[HSE06@PBE] calcite-type gallium borate, -1% strain applied along the [1-100] axis: calculated direct gap Eg,dir = 6.084 eV
[DFT (LDA)] ZnWO4 (P2/c): average volume per atom = 10.6 Å³/atom; vs experiment: volume = 11.07 Å³/atom (293 K, diffraction)
[DFT-PBE] potassium metaantimonate (Pnma, No. 62), (100)-plane biaxial strain: +2.4% (remark: doubtful: the gap is so narrow that the bands may be crossed or inverted): calculated electronic band gap = 0.13 eV
[PET-OMat-S (machine-learned potential)] Li5GaN2Te (P4/mmm, No. 123): average volume per atom = 16.1 Å³/atom
[PBE+D3(BJ)] Bi3SbTe6 (Pm, No. 6): average volume per atom = 33.1 Å³/atom
[DFT-PBE] TiWO5 (Pmn21, No. 31), (001)-plane biaxial strain: -0.8%: hole conductivity effective mass (directional harmonic mean) = 2.474 m₀, E(ε) − E(0) = 1.198 meV per atom, average of the two in-plane principal stresses (tension taken as positive) = -1.820 GPa
[DFT-PBEsol] PbGe3Se8 (Cmmm), on the lattice of PbSn3Se8: calculated electronic band gap = 0.00 eV
[HSE03] O3-NaScO2 (R-3m): calculated direct gap Eg,dir = 6.277 eV
[HSE06@PBE] hafnium oxide (Pca21, No. 29): calculated direct gap Eg,dir = 6.520 eV; vs experiment: HfO2 (monoclinic, P21/c): smallest direct gap = 5.61 eV (powder, 300 K, diffuse reflectance)
[DFT-r2SCAN] yttrium monosilicide (Pm-3m, No. 221): calculated electronic band gap = 0.00 eV; vs experiment: YSi (Cmcm): band gap = 0 eV (metallic, no gap)
[DFT (LDA)] GeSi3 (P3m1, No. 156), (10-10)-plane biaxial strain: -2%: E(ε) − E(0) = 11.02 meV per atom, average of the two in-plane principal stresses (tension taken as positive) = -4.416 GPa
[DFT-PBEsol] ZrSiC2 (R3m, No. 160): volumetric mass density = 4.521 g cm⁻³, ⟨dNN⟩ = 1.971 Å, lattice parameter a = 3.287 Å, c-axis length = 16.88 Å, ⟨dNN⟩ (Zr site, 4-fold coordination) = 2.144 Å
[DFT-PBEsol] CdHg2Zn2Te5 (Imm2, No. 44), +1.5% strain applied along the [100] axis: average volume per atom = 31.9 Å³/atom
[RPBE] Ga3AlO6 (Cm, No. 8), (100)-plane biaxial strain: +1%: calculated electronic band gap = 2.46 eV; vs experiment: Al0.5Ga1.5O3 (alloy, monoclinic beta, C2/m): band gap = 5.15 eV (film, XPS energy loss onset)
[DFT-PBE] Pb2NbZrO6 (P4/mmm, No. 123): volumetric mass density = 8.139 g cm⁻³, ⟨dNN⟩ = 2.222 Å, lattice parameter a = 4.140 Å, c-axis length = 8.267 Å, ⟨dNN⟩ (Zr site, 6-fold coordination) = 2.088 Å
[DFT-PBEsol] Ge3Si (P-4m2, No. 115), +1% strain applied along the [001] axis: average volume per atom = 22.3 Å³/atom
[DFT-PBEsol] MnPtNi6 (Fm-3m, No. 225), +0.75% strain applied along the [001] axis: density of states within about 0.2 eV of the Fermi energy = 1.228 states/eV per atom, highest spin magnetic moment among all atomic sites = 3.430 Bohr magnetons, E(ε) − E(0) = 0.331 meV per atom, σ (uniaxial, tension positive) = 1.301 GPa
[DFT (LDA)] Zn5S4Te (I-4m2, No. 119), (001)-plane biaxial strain: -3%: E(ε) − E(0) = 11.88 meV per atom, average of the two in-plane principal stresses (tension taken as positive) = -3.105 GPa
[DFT-PBEsol] KCuO (I4/mmm, No. 139): volumetric mass density = 3.453 g cm⁻³, ⟨dNN⟩ = 2.100 Å, lattice parameter a = 9.160 Å, c-axis length = 5.440 Å, ⟨dNN⟩ (K site, 4-fold coordination) = 2.699 Å; vs experiment: a = 9.35, c = 5.44 Å (diffraction); KCuO (KAgO type, I-4m2): density = 3.32 g/cm³ (X-ray density)
[HSE06@PBE] Ge2SSe, ultrathin sheet, both in-plane lattice constants changed by +2%: EA = 3.23 eV
[PW91] LaYAl2O6 (P4/mmm, No. 123), biaxially strained by +3% in the (001) plane, cell otherwise fixed: calculated direct gap Eg,dir = 3.168 eV
[PET-OMAD-S (machine-learned potential)] ZrTi4Nb3N8 (R3m, No. 160), pressure: 5 GPa: average volume per atom = 9.9 Å³/atom
[SCAN] GeSiO4 (P21/c): calculated direct gap Eg,dir = 3.668 eV
[SevenNet-0 (machine-learned potential)] Ni5Cu3In4 (P3m1), +2% uniaxial strain along [0001]: E(ε) − E(0) = 1.639 meV per atom, σ (uniaxial, tension positive) = 1.767 GPa
[AM05] RbCa4AsO3 (P-6m2, No. 187): calculated electronic band gap = 1.41 eV
[SevenNet-0 (machine-learned potential)] SrNi2Ge2 (I4/mmm, No. 139): average volume per atom = 18.1 Å³/atom
[PBEsol+U] LiCrO2 (C2/m): electron effective mass = 1.76 m₀
[DFT-r2SCAN] PbSnGeTe4, ultrathin sheet: density of states within about 0.2 eV of the Fermi energy = 0.486 states/eV per atom
[WC] CsAgF3 (I4/mcm, No. 140), (001)-plane biaxial strain: +2.4%: average volume per atom = 17.8 Å³/atom; vs experiment: unstrained CsAgF3 (I4/mcm): volume = 17.94 Å³/atom (diffraction)
[DFT-r2SCAN] HfNb2Si6 (C222, No. 21): average volume per atom = 15.0 Å³/atom
[DFT-PBEsol] MgLa2S4 (Fd-3m), at 4.5 GPa: static dielectric constant = 14.5
[PET-MAD-S 1.6 (machine-learned potential)] Ti2VC2Si (P63mc, No. 186): average volume per atom = 11.5 Å³/atom